With DFT-PBEsol, we obtain for rocksalt gallium monotelluride (Fm-3m) (-3% [111] uniaxial strain) a volume of 24 Å³/atom. Measurements on unstrained GaTe (C2/m) find a volume of 29.94 Å³/atom (diffraction).